LDA predicts that WIrO6 [P4/mmm] (+1% biaxial strain in the (100) plane, other dimensions held) has a DOS within ~0.2 eV of EF of 0.415 states/eV per atom.
PBE+U predicts that BaCr2Nb2O9 [Cmc21] has a unit-cell parameter a of 24.45 angstrom, a unit-cell parameter b of 5.664 angstrom and a c-axis length of 5.598 angstrom.
PBE predicts that M-type LuTaO4 [C2/c] has a shortest bond length from Lu to its first coordination sphere of 2.249 angstrom and a d_max from Lu to its first coordination shell of 2.427 angstrom.
PBE+D3(BJ) gives FeTaP2I2 [P-6m2] (biaxially strained by +1.6% in the (0001) plane) a DOS within ~0.2 eV of EF of 0.672 states/eV per atom, a DOS spin polarization near EF of -40.02 %, a maximum spin magnetic moment on a single atom of 1.495 μB and a mean in-plane stress σ∥ (positive = tensile) of 2.034 GPa.
PBE gives MnFe2Ni3 [Pmmm] a magnetization M of 1.38 μB/atom.
PBE gives 6H-ZnS [P63mc] (-3% uniaxial strain along [0001]) an elastic strain energy of 6.571 meV/atom and a uniaxial stress (+ tensile, − compressive) of -3.466 GPa.
PBEsol gives InGaO3 [R32] a polycrystalline shear modulus in the Voigt-Reuss-Hill approximation of 74.94 GPa, an E_VRH of 198.7 GPa, a C11 of 324.3 GPa, a C12 of 166.8 GPa and a C13 of 121.9 GPa.
PBEsol predicts that ZnSnS2 [Pm] has an atomic volume of 22.8 A^3/atom.
HSE06 predicts that AgSbSe2 [P3m1] (under 4 GPa) has a theoretical minimum direct band gap of 0.634 eV.
r2SCAN predicts that α-MnS (remark: not the ground state) has a C44 of 46.13 GPa, a maximum spin magnetic moment on a single atom of 4.456 μB, a polycrystalline Poisson's ratio ν (Hill average) of 0.260, a speed of sound (longitudinal, polycrystalline) of 5.804 km s⁻¹, a polycrystalline shear wave velocity of 3.306 km s⁻¹ and a Debye temperature (elastic) of 419.2 K. In the lab, it shows a C44 of 52 GPa (NaCl structure), an ordered moment of 5 μB (α, for Mn, 4.2 K) and a Debye temperature of 419 K (NaCl type, from elastic constants).
LDA (VWN) gives Ru2Cu [P4/mmm] a DOS within ~0.2 eV of EF of 1.508 states/eV per atom and a Fermi-surface average of vF of 3.783 10⁵ m/s.
PET-OMAD-S (machine-learned potential) gives Ag3In [P-6m2] an atomic volume of 18.2 A^3/atom. When Ag3In (Pm-3m) is measured, the volume is 17.79 Å³/atom (diffraction).
HSE06@PBE gives Ga5AlN6 [P31m] (biaxially strained by +0.75% in the (0001) plane) a theoretical minimum direct band gap of 3.243 eV.
LDA predicts that FeCoPt2B4 [Pm] (biaxially strained by -1.6% in the (100) plane) has an elastic strain energy of 5.239 meV/atom and a mean in-plane stress σ∥ (positive = tensile) of -5.992 GPa.
LDA gives ZrFe6Ge6 [P6/mmm] (non-spin-polarized) (remark: doubtful) a DOS within ~0.4 eV of EF of 1.436 states/eV per atom.
PBE predicts that PdNi3Si4 [Pm] (uniaxial strain ∥ [001]: +1%) has a theoretical band gap of 0.00 eV.